Formula & Symmetry & System & Functional & Computed bandgap energy [eV] & experimental value \\
\hline
tetragonal As1 Bi1 Fe2 K1 & I4mm & - & WC & 0.0 & - \\
trigonal Br1 I1 Mg1 & P3m1 & [11-20] axis strained uniaxially by -0.8% & GW (G0W0 from PBE) & 4.8 & - \\
monoclinic Mo1 Pt4 Ru1 Si6 & Pm & under +3.38% shear between [010] and [001] & r2SCAN & 0.0 & - \\
rhombohedral Al1 Ga1 Mg3 O6 & R3m & - & PBE0 & 5.5 & - \\
rhombohedral Ge7 Sn1 & R3m & +3% biaxial strain in (0001), no Poisson relaxation & PBEsol & 0.0 & Ge7 Sn1 (alloy, Fd-3m): band gap 0.46 eV (film, 295 K, photoluminescence peak) \\
cubic Br6 Cd1 Cs2 Pb1 & Fm-3m & (001)-plane biaxial strain: +1% & LAK & 2.6 & - \\
tetragonal Hf1 O6 Pb2 Sn1 & P4/mmm & at 5 GPa & PBEsol & 2.5 & - \\
cubic Mg1 O4 Zn3 & P-43m & uniaxial ε_[001] = +3%, ε⊥ = 0 & HSE06 & 2.8 & Mg1 O4 Zn3 (alloy, P63mc): band gap 3.83 eV (film, optical absorption) \\
orthorhombic Bi1 Cl1 O2 Sr1 & Cmcm & - & PBE0@PBE & 5.4 & band gap 3.5 eV (powder) \\
cubic Cl6 Cs2 Ge1 & Fm-3m & - & PBE & 2.2 & - \\
monoclinic Mo1 Te4 W1 & C2/m & [010] axis strained uniaxially by -1.5% & PBE0 & 1.8 & - \\
hexagonal ReB2 & - & [1-100] axis strained uniaxially by +2% & PBEsol+SOC & 0.0 & - \\
LaScAl2O6 & Imm2 & at 1.5 GPa & PBE0 & 6.3 & - \\
monoclinic Ge1 Si1 & Cm & at 2 GPa & GFN1-xTB (tight binding) & 0.2 & Si0.5Ge0.5 (alloy, amorphous): optical gap 1.43 eV (film, hydrogenated a-Si,Ge:H, about 50 at.% Ge, magnetron sputtered, Tauc plot) \\
rhombohedral Al3 Cr1 O6 & R3 & at 6 GPa & HSE06 & 5.4 & - \\
hexagonal In2 N2 S2 Zr1 & P-6m2 & at 4 GPa & HSE06 & 0.2 & - \\